DFT results

MoWSi2O8 [Immm] by DFT-PBEsol → mean atomic volume 9.4 Å³ per atom
Ge2SeS, sheet by PET-OMAD-S (machine-learned potential) → mixing enthalpy ΔH_mix with respect to GeSe and GeS in the same 2D structure 4.289 meV/atom
(100)-oriented low-temperature Ni3Sn2 surface, 3.5 Å thick film by MACE-MPA-0 (machine-learned potential) → specific surface energy 1.14 J/m2
ordered Sn0.5Ge0.5Se0.5Te0.5 [R3m], neutral tin on the germanium site, supercell size: 28 atoms, reference: pure elements by RPBE (remark: doubtful: it includes the strain energy of another functional's geometry) → ΔE_f 0.02 eV
Sb2SSeTe [R3m], sheet, 3 layers by PBE+D3(BJ) (remark: doubtful) → ionization energy 5.62 eV
VWS2Se2, iron on the tungsten site in a sheet, x_Fe = 16.7% by DFT (r2SCAN) (remark: doubtful) → WF 5.83 eV
ordered Sn0.5Ge0.25Si0.25 [Cm] by rSCAN (remark: doubtful) → average band velocity magnitude at E_F 8.896 10⁵ m/s
zeta-Nb2O5, nitrogen on the oxygen site (next to 1 Nb), 1-in-20 replacement by HSE06@PBE → calculated electronic gap between occupied and empty levels 1.866 eV, net spin magnetization integrated over the cell 1 Bohr magnetons, largest local spin magnetic moment μ_spin 0.254 Bohr magnetons
Ga3N2As [I-4m2], (100) surface, 3.5 Å film by DFT-PBE → electronic density of states near the Fermi level (within about 0.2 eV) 0.107 states/eV per atom
(010)-oriented ordered Mg0.5Zn0.5O surface [Cmmm], 11.6 Å thick film by DFT (LDA) → calculated VBM–CBM gap 0.00 eV; vs measured: Mg0.5Zn0.5O (alloy, P63mc): band gap = 4.5 eV (film)
(110)-oriented tetragonal SiS2 surface [I-42d], 13.6 Å thick film by DFT-PBE → CBM depth below vacuum 4.28 eV
LaY2ScO6 [R3], zirconium on the yttrium site (site 2 of 2), 1-in-6 replacement by DFT-PBE → lattice parameter a 5.809 Å, unit-cell parameter c 14.64 Å, average of the 6 shortest interatomic distances from the doping site 2.178 Å, ΔV/V (per-atom volumes) -1.415 %
NbSnS4 [P2/m], two-dimensional crystal, number of layers: 2 by r2SCAN+D3(BJ) → cleavage energy 0.37 J/m2
(11-20)-oriented SbAs surface [R3m], 14.2 Å thick film by r2SCAN+D4 → ionization energy 4.75 eV
BaReO3 [Pm-3m] by DFT (r2SCAN) → electronic density of states near the Fermi level (within about 0.4 eV) 0.559 states/eV per atom
(11-20)-oriented Al2NP surface [P3m1], 3.5 Å thick film by SCAN → calculated VBM–CBM gap 2.95 eV
ordered In0.5Al0.5P0.5Sb0.375As0.125 [R3m] by DFT-PBE (remark: doubtful: the gap is so narrow that the bands may be inverted) → m_e* 0.05 m0
ordered HgSe0.5Te0.5 [R3m] by Stillinger-Weber (force field) → mean atomic volume 30.8 Å³ per atom
EuAg5 [P6/mmm] by DFT-PBEsol → net magnetization 1.19 Bohr magnetons per atom
PtS2 [P-3m1], two-dimensional crystal, number of layers: 2 by hybrid DFT (HSE06) → calculated minimum direct band gap 1.947 eV
C [R-3m], two-dimensional crystal, number of layers: 5 by hybrid DFT (HSE06) (remark: doubtful) → WF 4.36 eV; vs measured: C (graphene, P63/mmc): work function = 4.6 eV (monolayer)
(110)-oriented Zr2CN surface [P4/mmm], 4.6 Å thick film by DFT (r2SCAN) → calculated VBM–CBM gap 0.00 eV
ordered MoTe0.25Se1.75, two-dimensional crystal by Stillinger-Weber (force field) (remark: doubtful: the cell and its end members may not have kept one structure) → mixing enthalpy ΔH_mix with respect to MoSe2 and MoTe2 in the same 2D structure 8.940 meV/atom
Ag3Cu3Sn2 [Pmm2], cadmium on the silver site (site 2 of 2), biaxially strained by -0.75% in the ordered crystal's own (100) plane, 1 out of 12 by DFT-PBE → electronic density of states near the Fermi level (within about 0.4 eV) 0.255 states/eV per atom
SeS [C2], neutral S-on-Se antisite (site 1 of 2), 24-atom cell by PBEsol+D3 (remark: doubtful: it relaxed to a cell whose proportions differ from the given one's by over 8%) → calculated largest eigenvalue gap in the neighborhood of the Fermi level 0.483 eV, calculated electronic gap between occupied and empty levels 0.483 eV
(11-20)-oriented ordered GaP0.6As0.4 surface [R3m], 7.8 Å thick film by revTPSS → CBM depth below vacuum 4.11 eV
HfSiO4 [Cmmm] by HSEsol → calculated VBM–CBM gap 3.46 eV; vs measured: HfSiO4 (amorphous): band gap = 6.0 eV
AlIn2As3 [Cmc2_1] by DFT-PBEsol → mean atomic volume 26.2 Å³ per atom
(100)-oriented matlockite-type SrFBr surface, 8.3 Å thick film by DFT (r2SCAN) → specific surface energy 0.51 J/m2
YbMg2Bi2 [P-3m1], neutral vacant bismuth site, 30-atom supercell at -1.2% equibiaxial strain parallel to (0001), pure elements as reservoirs by r2SCAN+rVV10 (remark: doubtful: it includes the strain energy of another functional's geometry) → ΔE_f 3.34 eV
Cu2FeSnS4 [Fmm2], Ga substituting for Sn, 1 in 4 by DFT-PBE (remark: doubtful) → net spin magnetization integrated over the cell 0.143 Bohr magnetons, largest local spin magnetic moment μ_spin 3.264 Bohr magnetons
Nb2AsP [Imm2] by DFT-PBE (remark: doubtful: it includes the strain energy of another functional's geometry) → ΔH_f -0.82 eV/atom